Simulation summary

We ran r²SCAN on a Ti₂Co₇(1 1 0) slab [Fmmm, #69] and found that its surface energy per unit area is 2.3 J/m2.
When a MgSnN₂(0 0 1) slab [Pna2₁, #33] is calculated with r2SCAN+rVV10 (remark: may be polar), the surface energy per unit area is 2.4 J/m2.
When a neutral Sr vacancy in SrPtIn [Pnma] is calculated with r²SCAN, the vacancy-induced change in total magnetic moment is 0.00 μ_B.
When La2MoO6 [I-42m] is calculated with HSE06, the calculated energy gap is 5.2 eV. In experiments on La2MoO6 (I-42m), the band gap is 3.65 eV (powder, absorption edge from reflection spectrum).
When a V_Zn⁰ center in PtZnSn [F4̄3m, #216] is calculated with r²SCAN, the vacancy-induced change in total magnetic moment is 0.00 μ_B.
When a Nᵢ center in SnGe₇Te₈ [R3m, #160] is calculated with a hydrogen-like model (on r2SCAN+rVV10's band mass) (remark: a hydrogen-like estimate), the defect acceptor ionization energy EA − EV calculated with HSE06 is 0.00 eV.
We ran HSE06 on MgZn₂S₃ [Fdd2, #43] and found that its calculated energy gap is 3.7 eV.
We ran r2SCAN+U on Li12ZnFe3(HPO4)4(PO4)4 [P-1] (remark: the magnetic order is undecided) and found that its highest magnetic moment on any atom is 3.46 μ_B, its saturation magnetic polarisation Js is 0.08 T and its E(lowest non-FM order) − E(FM) is 0.0 meV per magnetic atom.
When 2H-BaMnO₃ [P6₃/mmc, #194] is calculated with HSE06, the volume per atom is 14 Å3/atom. As measured, BaMnO3 (P63/mmc) has a volume of 13.54 Å³/atom (diffraction).
When GeSb₄Te₄ [P3̄m1, #164] is calculated with r2SCAN+rVV10, the shear modulus μ is 25 GPa and the E is 61 GPa.
When Mn₃As [Cmcm, #63] is calculated with r²SCAN, the minimum anti-site pair energy is 2.73 eV.
When MnInAlSe₄ [I4̄, #82] is calculated with r2SCAN, for its lowest face, the surface energy is 0.48 J/m2.
We ran r²SCAN on PdGa₇Rh₈F₄₈ [R3̄, #148] and found that its ΔHf is -2.2 eV/atom.
We ran r2SCAN+rVV10 on LaBi₃Se₆ [P2₁/m, #11] and found that its volume per atom is 28 Å3/atom.
When tetragonal AgGaS₂ is calculated with HSE06, the ΔHf is -0.6 eV/atom. In the lab, it shows a formation enthalpy of -302.8 kJ/mol (298 K, EMF).
We ran r2SCAN, from the Fermi surface on MnIr₃ [P6₃/mmc, #194] and found that its mean plasma frequency is 3.11 eV.
When a NbNiSi(2 1 0) slab [Pnma, #62] (spin polarization neglected) is calculated with r²SCAN, the electron work function is 4.6 eV.
When a SrAu₂O₄(1 2 1) slab [I4₁/a, #88] is calculated with HSE06, as a correction to r2SCAN+rVV10 (remark: about 0.4 eV more on a face of like energy), the ionisation potential at the HSE06 level is 6.83 eV and the electron affinity χ calculated with HSE06 is 3.55 eV.
When Ag2ZnSnTeSe3 [Cm] is calculated with HSE06, the calculated min. direct gap is 0.48 eV.
We ran GGA-PBEsol on HfVGa [I4/mmm] and found that its ΔHf is -0.4 eV/atom.
When a Feᵢ center in InAlN₂ [Pmc2₁, #26] is calculated with r2SCAN, against HSE06's band edges, the deepest defect level measured from the nearest band edge is 0.68 eV.
When a V_O⁰ center in Sc₃IrO₆ [R3̄, #148] (O-rich regime) is calculated with r²SCAN, the E_form is 4.3 eV.
When Na₄Ni₅O₁₀ [P1̄, #2] is calculated with r2SCAN+U+rVV10, the shear modulus μ is 72 GPa and the E is 181 GPa.
We ran r²SCAN on a ScRh₂Tl(1 1 1) slab [Fm3̄m, #225] and found that its surface energy per unit area is 1.8 J/m2.
We ran the study of adsorption in HSE06 (starting from r2SCAN's structures) on a W₃CoB₃(1 3 0) slab [Cmcm, #63] and found that its oxygen adsorption energy calculated with the HSE06 hybrid functional is -1.452 eV.
When a Ti₄C₃N(011̄8) slab [R3̄m, #166] is calculated with r²SCAN (remark: on (01−18), N next to Ti, H to C and Ti), the dissociation barrier of adsorbed NH₃ (r2SCAN) is 1.04 eV, the NH₃ dissociation barrier starting from the gas-phase molecule at the r2SCAN level is 0.24 eV and the ETS for NH₃ dissociation in r2SCAN is 0.242 eV.
When MgZrRu₂H₆ [Fm3̄m, #225] is calculated with r²SCAN, the crystallographic density Dx is 6.23 g/cm3, the E_coh is 3.61 eV/atom and the N(EF) is 0.366 per eV per atom.
When AgC₆F₅ [P1̄, #2] is calculated with r2SCAN+rVV10, the crystallographic density Dx is 2.84 g/cm3, the energy relative to the most stable decomposition products is 403 meV per atom and the E_coh is 5.15 eV/atom.
We ran the study of a defect (r2SCAN, against HSE06's band edges) on a Co_Si center in Zn₂SiO₄ [I4̄2d, #122] and found that its formation energy of the defect with the Fermi level at mid-gap, under growth conditions that favour it is 1.89 eV.
When Cu in dilute solid solution in Mo₃N₂ [R3̄m, #166] is calculated with r²SCAN, the E_sol(Cu) is 1.22 eV, the solution enthalpy ΔH_sol of Cu at the solid solubility limit is 1.22 eV, the ΔV_rel(Cu) is -2.2 Å³ and the change in heat of solution ΔH_sol on going from the elemental reference to saturation is 0.00 eV.
We ran r2SCAN+rVV10 on monazite-type BiPO₄ and found that its ΔHf is -2.2 eV/atom. Experiment gives it a formation enthalpy of -1173 kJ/mol, or -2.026 eV/atom (monoclinic).
When CaFe₄O₆ [Cmcm, #63] is calculated with r²SCAN, the highest magnetic moment on any atom is 3.52 μ_B, the saturation magnetic polarisation Js is 0.00 T and the E(lowest non-FM order) − E(FM) is -118 meV per magnetic atom.